DFT results

BaSi(100) surface (space group No. 63), slab thickness = 9.9 Å by GGA-PBE (remark: doubtful: it includes the strain energy of another functional's geometry) -> surface energy 0.74 J/m²
CoPtCu (space group P3m1), (11-20) surface, 5.3 Å film by GGA-PBEsol -> mean distance to the nearest neighbour 2.404 Å, distance between the film's outermost nuclei 4.014 Å, shortest distance between two atoms 2.313 Å
Bi$_{4}$Te$_{3}$ (space group No. 12) by GFN1-xTB (tight binding) -> volume 31.4 Å³ per atom; vs expt.: Bi4Te3 (R-3m): volume 34.22 Å³/atom (diffraction)
R-Nb$_{2}$O$_{5}$(100) surface (space group No. 12), slab thickness = 12.9 Å by RPBE -> ionization energy 5.40 eV; vs expt.: Nb2O5 (phase not stated): ionisation energy 7.79 eV